Calculated properties

Task: estimate the rSCAN result for In3BP4 [P-43m].
Answer: atomic volume 21.5 Å3/atom

Q: What does PBE0@PBE give for NaTlO2 [R-3m] ((0001)-plane biaxial strain: -3%)?
A: The theoretical minimum direct band gap is 2.684 eV.

Task: estimate the PBEsol result for NbVCN [P3m1].
Answer: lowest ω_opt(Γ) (< 0 if imaginary) 214.7 cm^-1, 300 K lattice-scattering resistivity in the basal plane 18.91 μΩ-cm, ρ_ph(300 K) along c 62.80 μΩ-cm, e-ph coupling constant 0.425 and 300 K electron mean free path 4.141 nm

Task: estimate the PBEsol result for wurtzite aluminum phosphide [P63mc].
Answer: c13 45.76 GPa, c33 172.3 GPa, c44 36.15 GPa, ν_H 0.282, empirically estimated Vickers hardness 6.691 GPa and polycrystalline longitudinal sound velocity 7.872 km/s
In experiments on AlP (zincblende, F-43m), the Vickers hardness is 9.4 GPa.

Q: What does AM05 give for hcp Hf [P63/mmc] (+1% biaxial strain in the (0001) plane)?
A: The electronic DOS in a window of about ±0.2 eV centered on the Fermi energy is 0.776 states/eV per atom, the Fermi velocity averaged over the Fermi surface is 4.049 10⁵ m/s, the energy relative to the unstrained structure is 2.808 meV atom⁻¹ and the mean biaxial stress (tension positive) is 2.141 GPa.

Q: What does SevenNet-0 (machine-learned potential) give for Ta2NbCN2 [P3m1]?
A: The c44 is 98.07 GPa, the ν_H is 0.300, the polycrystalline longitudinal sound velocity is 6.135 km/s, the polycrystalline shear wave velocity is 3.278 km/s and the elastic Debye temperature θ_D is 485.9 K.

Q: What does PBE give for TaNi2 [I4/mmm] (uniaxial strain ε = +2% along [110])?
A: The electronic DOS in a window of about ±0.2 eV centered on the Fermi energy is 0.433 states/eV per atom and the Fermi velocity averaged over the Fermi surface is 4.198 10⁵ m/s.

Q: What does PW91 give for MgZnO2 [P4/mmm] (+2.4% biaxial strain in the (001) plane, other dimensions held)?
A: The CBM effective mass is 0.21 m0.

Task: estimate the PBEsol result for GaBAs2 [P-4m2] ((001)-plane biaxial strain: +2.4%).
Answer: atomic volume 18.4 Å3/atom

Task: estimate the r2SCAN result for RuRhAgCu [F-43m] (using the RuRhAgAl cell parameters).
Answer: electronic DOS in a window of about ±0.2 eV centered on the Fermi energy 0.816 states/eV per atom, Fermi velocity averaged over the Fermi surface 3.701 10⁵ m/s, near-E_F spin polarization -52.05 % and highest spin magnetic moment among all atomic sites 1.955 Bohr magnetons

Q: What does MS2 give for cubic rubidium sulfide ((001)-plane biaxial strain: -0.8%)?
A: The CBM effective mass is 0.37 m0.

Q: What does PBEsol give for MoSb [P-6m2]?
A: The ρ(300 K) is 21.4 μΩ-cm.

Task: estimate the PBEsol0 result for 3C-gallium phosphide ((001)-plane biaxial strain: -1.5%).
Answer: theoretical band-gap energy 2.70 eV
Measurements on unstrained GaP (F-43m) find a band gap of 2.26 eV (300 K).

Q: What does PBEsol give for BPSe4 [I-4]?
A: The CBM effective mass is 0.84 m0.

Task: estimate the PBEsol result for rocksalt titanium carbide [Fm-3m].
Answer: electronic DOS in a window of about ±0.4 eV centered on the Fermi energy 0.163 states/eV per atom, free-carrier plasma energy averaged over all directions 3.601 eV and mean ρ_0 × λ over crystal directions 23.47 10⁻¹⁶ Ω m²

Q: What does PBEsol give for alpha-tin (at 0.5 GPa)?
A: The atomic volume is 34.6 Å3/atom.
Measurements on Sn (Fd-3m) at ambient pressure find a volume of 34.19 Å³/atom (diffraction).

Task: estimate the MEAM (force field) result for wurtzite aluminum nitride [P63mc] (biaxially strained by +2% in the (0001) plane, cell otherwise fixed).
Answer: energy relative to the unstrained structure 13.04 meV atom⁻¹ and mean biaxial stress (tension positive) 9.507 GPa

Q: What does LDA give for GaAl2P2As [I-4m2]?
A: The formation enthalpy is -0.49 eV/atom.

Task: estimate the rev-vdW-DF2 result for bcc lithium ((001)-plane biaxial strain: -1.6%).
Answer: electronic DOS in a window of about ±0.2 eV centered on the Fermi energy 0.485 states/eV per atom, Fermi velocity averaged over the Fermi surface 8.326 10⁵ m/s, free-carrier plasma energy averaged over all directions 6.691 eV, Drude plasma frequency for light polarized in the basal plane 6.707 eV, Drude plasma frequency for light polarized along c 6.657 eV and mean ρ_0 × λ over crystal directions 9.470 10⁻¹⁶ Ω m²
As measured, unstrained Li (Im-3m) has a plasma energy of 6.4 eV (by fitting optical data) and a plasma energy of 6.4 eV (Drude fit to optical data).

Q: What does r2SCAN give for HfZrC2 [I41/amd]?
A: The atomic volume is 12.8 Å3/atom.

Task: estimate the PBE result for SrPb3 [Pm-3m].
Answer: mixing energy relative to Sr and Pb in the Fm-3m structure -351.7 meV atom⁻¹

Task: estimate the LDA result for AuAgZn2 [Fm-3m].
Answer: c44 67.37 GPa and ν_H 0.409

Q: What does MACE-MPA-0 (machine-learned potential) give for MoTaNbC3 [I4mm]?
A: The c44 is 149.8 GPa, the ν_H is 0.275, the polycrystalline longitudinal sound velocity is 7.669 km/s, the polycrystalline shear wave velocity is 4.274 km/s and the elastic Debye temperature θ_D is 634.9 K.

Task: estimate the PBEsol result for hexagonal nickel antimonide (at 10 GPa).
Answer: a-axis lattice constant 3.832 Å, cell parameter along the c axis 4.956 Å, calculated density 9.509 g/cc, mean nearest-neighbor separation 2.507 Å, smallest first-neighbour distance of antimony 2.536 Å and longest Sb–neighbour distance in the first coordination sphere 2.536 Å
Experiment gives NiSb (NiAs type, P63/mmc) at ambient pressure a = 3.94, c = 5.14 Å. Experiment gives NiSb (hexagonal, P63/mmc) at ambient pressure a density of 8.23 g/cm³.

Task: estimate the PBE result for Ta3NbP4 [C2].
Answer: bulk modulus B 202 GPa

Task: estimate the PBEsol result for ScGaN2 [R-3m] ((0001)-plane biaxial strain: -1%).
Answer: polycrystalline shear wave velocity 4.429 km/s and elastic Debye temperature θ_D 680.3 K

Q: What does PBEsol give for rocksalt lithium fluoride (at 15 GPa)?
A: The G_VRH is 82.30 GPa, the Young's modulus (Voigt–Reuss–Hill average) is 204.9 GPa, the c11 is 259.6 GPa, the c12 is 71.03 GPa and the c44 is 75.16 GPa.
Measurements on LiF (Fm-3m) at ambient pressure find a shear modulus of 48.5 GPa, a Young's modulus of 112 GPa and a C11 of 111.2 GPa (single crystal, 300 K). Measurements on LiF (NaCl structure, Fm-3m) at ambient pressure find a C44 of 63.5 GPa (single crystal, 298 K, adiabatic, ultrasonic). Measurements on LiF (NaCl type, Fm-3m) at ambient pressure find a C12 of 47.67 GPa (single crystal, 298 K, adiabatic).

Q: What does PBEsol give for rocksalt indium nitride?
A: The calculated density is 8.523 g/cc, the mean nearest-neighbor separation is 2.324 Å, the a-axis lattice constant is 4.648 Å and the average bond length from In to its 6 closest atoms is 2.324 Å.
Measurements on InN (P63mc) find a density of 6.88 g/cm³.

Task: estimate the PBEsol result for palladium ditelluride (PdTe2) [P-3m1] (at 0.5 GPa).
Answer: c13 51.54 GPa, c33 87.14 GPa, c44 35.59 GPa, ν_H 0.307, polycrystalline longitudinal sound velocity 3.701 km/s and polycrystalline shear wave velocity 1.951 km/s

Q: What does SCAN give for CaSTe4 [Cmcm]?
A: The electronic DOS in a window of about ±0.4 eV centered on the Fermi energy is 0.327 states/eV per atom.

Task: estimate the PBEsol result for CsCl-type ZrRu (biaxially strained by +3% in the (001) plane, cell otherwise fixed).
Answer: electronic DOS in a window of about ±0.2 eV centered on the Fermi energy 0.321 states/eV per atom, free-carrier plasma energy averaged over all directions 4.514 eV, Drude plasma frequency for light polarized in the basal plane 4.479 eV, Drude plasma frequency for light polarized along c 4.583 eV, mean ρ_0 × λ over crystal directions 17.89 10⁻¹⁶ Ω m² and in-plane ρ_0 × λ (⊥ c) 17.98 10⁻¹⁶ Ω m²

Task: estimate the r2SCAN result for TiTa3Al2C2 [P3m1].
Answer: formation enthalpy -0.69 eV/atom